Q: What does mBJ give for Be4CdS5 in I-4m2, tetragonal?
A: The CBM effective mass is 0.62 m_0.

Task: estimate the r2SCAN result for FeCo4Al3 in P4/mmm, tetragonal.
Answer: elastic stiffness constant C13 134.5 GPa, elastic stiffness constant C33 290.3 GPa, elastic stiffness constant C44 159.0 GPa, maximum site-projected spin moment 3.046 μB, νH 0.228 and polycrystalline P-wave velocity 7.292 km/s

Q: What does HSE12s give for YBi3O4Se2 in Amm2, orthorhombic (+0.5% biaxial strain parallel to (001))?
A: The theoretical direct band gap is 2.578 eV.

Q: What does r2SCAN give for rock salt BP?
A: The average DOS within approximately ±0.2 eV of the Fermi level is 0.352 states/eV per atom and the ⟨vF⟩ is 11.72 10⁵ m/s.

Task: estimate the r2SCAN result for BiNbO4 in Cmc2_1, orthorhombic (-1% biaxial strain parallel to (001)) (remark: without LO-TO splitting).
Answer: highest optical phonon frequency at Γ 878 1/cm
Experiment gives unstrained BiNbO4 (Pnna) a highest zone-centre phonon of 894 cm⁻¹ (powder, Raman scattering at room temperature).

Q: What does r2SCAN give for Ti2CGe MAX phase in P63/mmc (+1.5% biaxial strain in the (10-10) plane, other dimensions held)?
A: The average nearest-neighbor distance is 2.287 angstrom, the d_min(C–first shell) is 2.126 angstrom and the longest C bond length in the first coordination shell is 2.141 angstrom.

Task: estimate the r2SCAN+SOC result for α-Ta2C.
Answer: average DOS within approximately ±0.2 eV of the Fermi level 0.201 states/eV per atom

Q: What does WC give for AlGa3GeSb2Te in Cm, monoclinic (remark: doubtful: it includes the strain energy of another functional's geometry)?
A: The mixing energy relative to Ga4GeSb2Te and Al4GeSb2Te in the I-42m structure is 2.053 meV/atom.

Task: estimate the HSE06 result for ordered BeGeP0.5As1.5 in C2, monoclinic.
Answer: volume 19.1 Å³ per atom

Q: What does LDA (VWN) give for MgCdZnO3 in P3m1, trigonal?
A: The theoretical E_gap is 0.54 eV.

Task: estimate the PET-MAD-S 1.6 (machine-learned potential) result for MgPb2SnTe4 in P2/m, monoclinic.
Answer: wavenumber of the lowest-lying optical phonon at the Brillouin zone centre (negative if imaginary) 29.42 1/cm

Q: What does MACE-MPA-0 (machine-learned potential) give for TmAgSe2 in P-42_1m, tetragonal?
A: The K0 is 49 GPa.

Q: What does PBEsol give for ordered ZnSn0.5Si0.5N2 in Pm, monoclinic?
A: The ΔHf is -0.32 eV atom⁻¹.

Q: What does r2SCANh give for ordered GaP0.25As0.25Sb0.5 in Amm2, orthorhombic?
A: The theoretical direct band gap is 0.815 eV.

Task: estimate the PBEsol+U result for CsRb3Ni2O4 in Amm2.
Answer: maximum site-projected spin moment 1.446 μB

Task: estimate the r2SCAN result for MgGe4Se5 in C2/m, monoclinic.
Answer: volume 22.1 Å³ per atom

Task: estimate the TM result for Ba2SiO4 in I4/mmm, tetragonal.
Answer: volume 13.9 Å³ per atom
As measured, Ba2SiO4 (Pnma) has a volume of 15.84 Å³/atom (diffraction).

Task: estimate the PBEsol result for TlSe-type InGaTe2 in I4/mcm (-1% biaxial strain in the (110) plane).
Answer: volume 28.1 Å³ per atom

Q: What does r2SCAN give for Mg2PtAuSb2 in P-4m2, tetragonal?
A: The volume is 21.6 Å³ per atom.

Q: What does LDA give for ordered Hf0.75Ti0.25O2 in C2/m, monoclinic?
A: The theoretical direct band gap is 2.461 eV.

Q: What does HSE06 give for Ti2NbAl5 in Pmm2, orthorhombic?
A: The Debye characteristic temperature from elastic data is 599.1 K.

Task: estimate the LDA result for ordered PbGe0.4Si0.6 in Imm2, orthorhombic.
Answer: average DOS within approximately ±0.2 eV of the Fermi level 0.390 states/eV per atom

Q: What does HSE06 give for Pb3Ge7 in R3m, rhombohedral?
A: The theoretical E_gap is 0.00 eV.

Task: estimate the PBEsol result for SrTl2P2 in P6_3/mmc, hexagonal (remark: without LO-TO splitting).
Answer: highest optical phonon frequency at Γ 243 1/cm